DFT results

ordered Mg0.75Zn0.25S0.5Se0.25Te0.25 (Pm) was studied in HSE06, where its computed band-gap energy equals 2.94 eV.

Within HSE06, thortveitite (Sc2Si2O7) (C2/m) (-2.4% biaxial strain in the (001) plane) is found to have a computed band-gap energy of 6.48 eV.

Rh3SmB (Pm-3m) was studied in HISS, where its computed band-gap energy equals 0.00 eV.

ordered Zn0.2Cd0.8S0.4Se0.6 (R3m) (-1% (0001) biaxial strain) was studied in PET-OMAD-S (machine-learned potential), where its volume equals 25.3 Å3/atom.

Within PET-OMAD-S (machine-learned potential), Sn2Ge3C (Cm) is found to have a modulus of rigidity (Hill average) of 38.71 GPa, a modulus of elasticity (Hill average) of 98.86 GPa, a νH of 0.277, an estimated Vickers hardness (empirical correlation) of 5.846 GPa, an aggregate compressional wave velocity VP of 4.600 km s⁻¹ and a polycrystalline shear wave velocity of 2.556 km s⁻¹.

Within vdW-DF-cx, In3Sc2YTe6 (C2/m) is found to have a heat of formation of -0.95 eV atom⁻¹.

AlW2C (P6_3/mmc) (-2.25% (10-10) biaxial strain) was studied in r2SCAN, where its volume equals 12.8 Å3/atom.

When Ta2O5 (phase not stated) is measured, the band gap is 4.0 eV (approximate). Ta2O5 (Pbam) was studied in r2SCAN0, where its computed band-gap energy equals 5.55 eV.

Al2In3N2Sb3 (R3m) was studied in MACE-MPA-0 (machine-learned potential), where its heat of formation equals 0.09 eV atom⁻¹.

Within PBEsol+DMFT, InAl2Co4Mn (Pmmm) is found to have a highest long-lived on-site d-electron moment in the paramagnetic (PM) phase of 3.200 μB and a maximum instantaneous local moment of a d shell of 3.432 μB.

Within PBEsol, Al6P3SbAs2 (Cm) (at the lattice parameters of Ga6P3SbAs2) is found to have a computed minimum vertical band gap of 1.039 eV.

Within PBEsol, AlAu4Ti (Cmmm) is found to have a min. optical phonon freq. at Γ (imag. as negative) of 28.50 cm-1.

Within r2SCAN, ordered CsK0.5Rb0.5AgP (Pm) is found to have a harmonic mean of the directional hole effective masses of 1.922 m_0 and a highest Γ-point phonon frequency of the simulation cell of 286.1 cm-1.

Within PBEsol, K2AsBr5 (C2) (remark: doubtful) is found to have a harmonic mean of the directional hole effective masses of 1.460 m_0.

Within LDA, AgNb2 (I4/mmm) is found to have a DOS near EF (about ±0.2 eV) of 0.737 states/eV per atom.

Si6GeCSn4 (C2) (+1.2% (001) biaxial strain) was studied in HSE06, where its volume equals 22.9 Å3/atom.

Within HISS, ordered Cs0.5Rb0.5Br (R-3m) (3 GPa) is found to have a computed band-gap energy of 6.39 eV.

In5N2PAs2 (Imm2) was studied in WC, where its DOS near EF (about ±0.4 eV) equals 0.052 states/eV per atom.

PbLa2CdO6 (R3) was studied in HLE17 (remark: doubtful), where its harmonic mean of the directional hole effective masses equals 2.599 m_0.

Within PBEsol, Pb2Fe (P4_2/mnm) (remark: not the ground state) is found to have an aggregate compressional wave velocity VP of 2.688 km s⁻¹, a polycrystalline shear wave velocity of 1.768 km s⁻¹ and a Debye temperature (elastic) of 201.0 K.

Cu2ZnSnS4 (P-42m) was studied in PET-OMAD-S (machine-learned potential), where its min. optical phonon freq. at Γ (imag. as negative) equals 66.78 cm-1.

Within LDA, MAX-phase AlTi2N (+2% [1-100] uniaxial strain, lateral dimensions fixed) is found to have a DOS near EF (about ±0.2 eV) of 0.458 states/eV per atom, an energy relative to the unstrained structure of 5.188 meV atom⁻¹ and a uniaxial stress σ (positive in tension) of 6.509 GPa.

CdKP (P6_3/mmc) was studied in r2SCAN+rVV10+SOC, where its CBM effective mass equals 0.09 m_0.

Measurements on AuTi (Pm-3m) find a volume of 17.23 Å³/atom (diffraction). Within PET-OMat-S (machine-learned potential), B19 AuTi martensite is found to have a volume of 17.1 Å3/atom.

Within PBEsol, SnFe5 (Cmmm) (at the lattice parameters of Fe5Ge) (remark: doubtful: it relaxed to a cell whose proportions differ from the given one's by over 8%; without LO-TO splitting) is found to have an ω_max(Γ) of 398 cm-1.

Measurements on unstrained CuGaTe2 (chalcopyrite, I-42d) find a band gap of 1.23 eV. chalcopyrite CuGaTe2 (I-42d) (+1.5% uniaxial strain along [001], other dimensions held) was studied in HSE06, where its computed band-gap energy equals 1.27 eV.

Al2CaSe4 (I422) was studied in PBEsol (remark: doubtful), where its harmonic mean of the directional hole effective masses equals 0.614 m_0.

Within mBEEF, Au2PdTi (Pmmn) (remark: doubtful: it includes the strain energy of another functional's geometry) is found to have a heat of formation of -0.58 eV atom⁻¹.

PtTi2 (I4/mmm) was studied in MACE-MPA-0 (machine-learned potential), where its B0 equals 184 GPa.

Ga4BAs3Sb2 (R3m) was studied in PET-OMat-S (machine-learned potential), where its C44 equals 29.09 GPa, its νH equals 0.266, its estimated Vickers hardness (empirical correlation) equals 4.677 GPa, its aggregate compressional wave velocity VP equals 4.322 km s⁻¹, its polycrystalline shear wave velocity equals 2.440 km s⁻¹ and its Debye temperature (elastic) equals 279.4 K.

In2CdSiN4 (I-42m) was studied in r2SCAN+rVV10, where its computed band-gap energy equals 0.76 eV.

Experimentally, unstrained MgSe (zinc blende, F-43m) has a band gap of 4.05 eV (300 K). B4 MgSe (+1.2% (11-20) biaxial strain) was studied in HSE06, where its computed band-gap energy equals 3.60 eV.